Q: What does r2SCAN+rVV10 give for Pb substituting for Al (site 1 of 2) in SrAl4O7 (C2/c) (1 in 16)?
A: The total magnetic moment per cell is 1 μ_B and the max. atomic spin moment m$_s$ is 0.257 μ_B.

Task: estimate the r2SCAN+D4+SOC result for neutral V$_\text{S}$ (site 2 of 4) in ordered Cd$_{0.875}$Hg$_{0.125}$S$_{0.5}$Se$_{0.5}$ (P1, #1) (32-atom cell, from the pure elements) (remark: doubtful: it includes the strain energy of another functional's geometry).
Answer: formation energy 2.47 eV

Q: What does r²SCAN give for GaB$_4$As$_5$(100) (Imm2, #44) (6.9 Å film)?
A: The avg. NN distance r$_{NN}$ is 2.076 Å, the slab thickness between the outermost nuclei is 5.874 Å and the minimum nearest-neighbour distance is 2.013 Å.

Task: estimate the PET-MAD-S 1.6 (machine-learned potential) result for a neutral Ge vacancy (next to 1 C) in Ge3Si8C (Cm) (36-atom cell, from the pure elements).
Answer: formation energy 1.22 eV

Q: What does r2SCAN+D3(BJ)-ATM give for Cl$_\text{S}$ in KNa$_2$PO$_3$S (Cm, #8) (1 in 4)?
A: The total magnetic moment per cell is 1 μ_B and the max. atomic spin moment m$_s$ is 0.143 μ_B.

Q: What does LDA give for Pt substituting for Ni (4-fold site) in AuNi5Te8 (I-4m2) (1 in 10) (remark: doubtful: it includes the strain energy of another functional's geometry)?
A: The substitution energy is -0.24 eV.

Task: estimate the r2SCAN+rVV10 result for CdZn3S3Se (Pma2).
Answer: calculated max. energy gap near E$_F$ 2.028 eV and calculated occupied-unoccupied gap 2.028 eV

Task: estimate the TM result for In5PAs3Sb (Imm2) (remark: doubtful: it includes the strain energy of another functional's geometry).
Answer: ΔH$_f$ -0.12 eV/atom

Q: What does vdW-DF2 give for Cu$_2$GeSSe$_2$(100) (Cmc2$_1$, #36) (5.8 Å film) (remark: doubtful: it includes the strain energy of another functional's geometry)?
A: The surface energy γ is 0.21 J/m2.

Q: What does r2SCAN+SOC give for neutral V$_\text{Ta}$ (site 3 of 3) in Ta$_3$W$_2$N$_5$ (Amm2, #38) (50-atom cell, from the pure elements) (remark: doubtful: it includes the strain energy of another functional's geometry)?
A: The formation energy is 0.76 eV.

Q: What does r2SCAN+D3(BJ) give for Ga$_\text{In}$ (site 1 of 6) in In$_6$AlP$_6$As (R3m, #160) (1 in 18)?
A: The substitution energy is -0.20 eV.

Task: estimate the GGA-PBEsol result for Mo$_\text{Ti}$ in ZrTi$_2$V$_3$C$_6$ (C2/m, #12) (1 in 4) (remark: doubtful: it relaxed to a cell whose proportions differ from the given one's by over 8%).
Answer: DOS near E$_F$ (about ±0.4 eV) 0.420 states/eV per atom

Measurements on MgZn2O3 (alloy, P63mc) find a band gap of 3.99 eV (film, optical transmission).
Task: estimate the r2SCAN+D3(BJ) result for MgZn$_2$O$_3$(10$\bar{1}$0) (P$\bar{3}$m1, #164) (7.8 Å film).
Answer: calculated electronic band gap 1.32 eV

Q: What does HSE give for tetragonal strontium cobalt tungstate(100) (I4/m, no. 87) (d_slab = 8.3 Å) (remark: not the ground state)?
A: The max. atomic spin moment m$_s$ is 2.647 μ_B.

Task: estimate the r²SCAN result for HfNi$_3$Ge$_2$ (P6$_3$/mmc, #194).
Answer: DOS near E$_F$ (about ±0.4 eV) 0.553 states/eV per atom

Q: What does r²SCAN give for Fr$_2$PdBr$_6$(111) (Fm$\bar{3}$m, #225) (12.4 Å film)?
A: The ionization energy is 6.32 eV.